Computed values

* CeNi₄Al in Cmmm, orthorhombic, on the lattice of CeNi4Si: rSCAN calculated E_gap 0.00 eV
* Fe3SSe2 in P3m1, on the lattice of Cu3SSe2: PBE avg. NN distance rNN 2.308 Å, average first-shell bond length around the Fe site 2.369 Å
* SrMn2O4 in C2/c: PBE modulus of rigidity (Hill average) 40.83 GPa, isotropic Young's modulus in the Voigt–Reuss–Hill (VRH) scheme 108.6 GPa, largest on-site spin moment 2.949 μB, ν (Hill average) 0.329, speed of sound (longitudinal, polycrystalline) 5.733 km s⁻¹
* Mg₃CdZn₂O₆ in P3m1, trigonal, +1% biaxial strain in the (0001) plane: PBE calculated smallest valence-to-conduction band gap at the same k-point 0.867 eV
* FePtAuNi in Pmmm, orthorhombic, on the lattice of FePtPdNi: PBE avg. NN distance rNN 2.657 Å, average nearest-neighbor distance at the 12-coordinate Au site 2.684 Å
* ordered Ba₀.₅Sr₀.₅Zr₀.₅Ti₀.₅O₃ in Pmmm, orthorhombic: rigid-ion Morse (force field) atomic volume 13.5 Å3/atom
* KLaSn₂Te₆ in P4/mmm, tetragonal: PW91 atomic volume 39.1 Å3/atom
* alpha-cristobalite SiO2 in P41212: PBE+D3(BJ) calculated E_gap 5.65 eV [measured: SiO2 (phase not stated): band gap = 9.0 eV (300 K)]
* YAlO₃ in Pnma, orthorhombic: MACE-MPA-0+D3(BJ) (machine-learned potential) atomic volume 10.3 Å3/atom [measured: YAlO3 (P63/mmc): volume = 12.34 Å³/atom (diffraction)]
* Ti₂Fe₄SnC in P4/mmm, tetragonal, at 8 GPa: revTPSS (remark: doubtful) density of states N(E) averaged over approximately EF ± 0.2 eV 0.143 states/eV per atom
* ordered Ba₀.₅Sr₀.₅Hf₀.₅Ti₀.₅O₃ in Pmmm, orthorhombic: WC electron effective mass 0.60 m_0
* SiTi in I4̄m2, tetragonal: PBEsol crystallographic density Dx 4.077 g/cm³, c-axis lattice parameter 2.688 Å, average nearest-neighbor distance at the 6-coordinate Ti site 2.557 Å [measured: SiTi (orthorhombic, Pnma): density = 4.34 g/cm³ (printed as specific gravity)]
* h-BN in P63/mmc: r²SCAN+rVV10 (remark: doubtful) hole effective mass (harmonic mean over directions) 1.202 m_0
* ordered WS₁.₂₅Se₀.₇₅ in Pm, monoclinic, Pm order with 18% unlike pairs: optB88-vdW calculated E_gap 0.88 eV
* ordered InSe₀.₅S₀.₅ in P6̄m2, hexagonal: LDA minimum optical phonon frequency ω_min at the Γ point (imaginary modes negative) 18.67 1/cm
* rock-salt VO in Fm3̄m, cubic, on the lattice of VN: LDA avg. NN distance rNN 2.024 Å, average nearest-neighbor distance at the 6-coordinate O site 2.024 Å
* MnNiCl₂Br₂ in C2/m, monoclinic: rVV10 atomic volume 23.6 Å3/atom
* NiO₂, 2D slab, +3% biaxial strain in its plane: SCAN ΔE vs. the undeformed cell 22.68 meV per atom, average in-plane stress (tensile positive) 5.652 N/m
* ordered Ge₀.₉Si₀.₁ in I4̄m2, tetragonal, +1.5% shear strain between [100] and [001]: PET-OMAD-S (machine-learned potential) minimum optical phonon frequency ω_min at the Γ point (imaginary modes negative) 60.09 1/cm
* calcite-type FeBO₃: PBEsol (remark: not the ground state) atomic volume 8.9 Å3/atom [measured: volume = 8.95 Å³/atom (diffraction)]
* NaTaO₃ in R3c, rhombohedral: LAK ΔEf -3.01 eV atom⁻¹ [measured: NaTaO3 (orthorhombic perovskite, Pnma): formation enthalpy = -1378 kJ/mol (powder, 298 K, oxide melt solution calorimetry with thermochemical cycle)]
* Ta₃C₂ in R3m, rhombohedral: SCAN density of states N(E) averaged over approximately EF ± 0.2 eV 0.390 states/eV per atom
* rock-salt LiI, at 2 GPa: PBEsol atomic volume 23.9 Å3/atom [measured: LiI (Fm-3m) at ambient pressure: volume = 27.00 Å³/atom (diffraction)]
* ceria (CeO₂): SCAN atomic volume 13.4 Å3/atom [measured: volume = 13.20 Å³/atom (diffraction)]